Within HSE06 hybrid DFT, LaCuTe2 (Pnma, No. 62) is found to have a calculated direct gap E_g^dir of 1.49 eV. BaV2As2 (I4/mmm) was studied in r2SCAN meta-GGA, where its volume per atom equals 22.2 A^3/atom. TaRuP (Pnma) was studied in r2SCAN meta-GGA, where its volume per atom equals 13.9 A^3/atom. AcCu3Zn2 (10-10) (P6/mmm, No. 191) was studied in r2SCAN meta-GGA, where its surface formation energy equals 1.01 J/m2. Within G0W0 from r2SCAN, BeAl2O4 (Pnma, No. 62) (start: r²SCAN) is found to have a minimum direct band gap E_g (G0W0 on r2SCAN) of 9.98 eV and a direct QP gap minus fundamental QP gap (G_0W_0 from r2SCAN) of 0.00 eV. Experiment gives it a band gap of 9.0 eV (chrysoberyl, single crystal). RbPt2Ge2 (I4/mmm, No. 139) was studied in DFT (PBE), where its volume per atom equals 24.9 A^3/atom. Within VASP (PBEsol with hybrid band edges), niobium-doped MoS2 with a dopant concentration of 10^19 cm⁻³, grown at 475 °C and anion share 0.1 (remark: an upper limit) is found to have a log₁₀ of the concentration of compensating charges in cm⁻³ of 12. Within r2SCAN+rVV10, Li2PbF6 (R-3, No. 148) is found to have a ΔH_f of -2.57 eV per atom. Within HSE06 hybrid DFT, HgTeO2F4 (P-1, No. 2) is found to have a calculated direct gap E_g^dir of 4.33 eV. Within DFT (PBEsol), ZrTcP (P-62m) is found to have a volume per atom of 15.1 A^3/atom. Within r2SCAN+rVV10, NiPdO4 (P2/c, No. 13) is found to have a ΔH_f of -0.68 eV per atom. Y3O4I (Cmcm) was studied in r2SCAN meta-GGA, where its ε_elec from r2SCAN equals 4.16. Within DFT (PBE), NbRe (111) (Pm-3m, No. 221) is found to have a surface formation energy of 3.23 J/m2. TlPb2O2Br (Cmcm, No. 63) was studied in HSE06+D3, where its calculated band gap equals 2.87 eV. La2Pt2In (100) (P4/mbm, No. 127) was studied in r2SCAN meta-GGA, where its surface formation energy equals 1.04 J/m2. TlAlSiS4 (P2, No. 3) was studied in r2SCAN meta-GGA, where its ΔH_f equals -0.88 eV per atom. Within r2SCAN meta-GGA, ScHfF7 (P42nm, No. 102) is found to have a ΔH_f of -4.13 eV per atom. Within r2SCAN meta-GGA, TlLaThN2 (I4mm, No. 107) (nonmagnetic calculation) is found to have a volume per atom of 23.5 A^3/atom. Rb4PbO4 (P-1, No. 2) was studied in HSE06 hybrid DFT, where its calculated band gap equals 3.13 eV. Ca2SiO4 (Fddd, No. 70) was studied in r2SCAN meta-GGA, where its magnetization M equals 0.00 μB/atom. Within VASP (HSE06 single points, Freysoldt), a vacancy on a four-coordinated site in ZrO2 for Δμ(O) = −4 eV is found to have a lattice relaxation energy for the first electron of 1.25 eV, a photoionization energy of the first trapped electron of 3.23 eV and a binding energy (BE) of 0.000 eV. Within DFT (PBE), BaMo4P3 (P4/mmm, No. 123) is found to have a crystal density of 6.66 g/cm^3, an E_coh of 5.09 eV per atom and an electronic density of states at the Fermi level N(E_F) of 0.96 per eV per atom. PtTe2 (Pbca, No. 61) was studied in r2SCAN+D4, where its calculated direct gap E_g^dir equals 0.98 eV. In experiments on PtTe2 (1T monolayer, P-3m1), the band gap is 0.51 eV (monolayer, film, scanning tunneling spectroscopy). CoRhO2(OH)2 (Cm, No. 8) (nonmagnetic calculation) was studied in r2SCAN+rVV10, where its volume per atom equals 8.4 A^3/atom. Within VASP (PBE), iodine on the Si(111) surface strained by −1% (remark: counted from the hydrogen-terminated face) is found to have a surface stress increment of -2.59 N/m. Within r2SCAN meta-GGA, RbPbBiF6 (P-6) is found to have a volume per atom of 15.6 A^3/atom. Within r2SCAN meta-GGA, PrOsGe (001) (P4/nmm, No. 129) is found to have an electron work function of 2.23 eV. Within RPBE, the (001) surface of DyNiSb2 (P4/nmm) is found to have a DFT-RPBE adsorption energy E_ads of C of 3.57 eV, a DFT-RPBE adsorption energy E_ads of O of -0.98 eV and a ΔE_C* − ΔE_O* (RPBE) of 4.55 eV. Nd2TeS2 (P-3m1) was studied in r2SCAN+rVV10, where its crystal density equals 5.55 g/cm^3 and its energy above the convex hull of competing phases equals 2 meV/atom. Within r2SCAN+rVV10, the (100) surface of YbPd2Pb (Fm-3m) is found to have an electron work function of 4.21 eV. Cu(111) at 400 °C and 100 Pa was studied in VASP (RPBE), where its lowest exchange energy E_ex with the second layer equals 0.00 eV, its O + H barrier height equals 1.05 eV and its log10 t_clean (t_clean in seconds) equals -1.79. Within r2SCAN meta-GGA, the (001) surface of BaAl2Sn2 (I4/mmm) (another cut) is found to have a surface formation energy of 0.73 J/m2.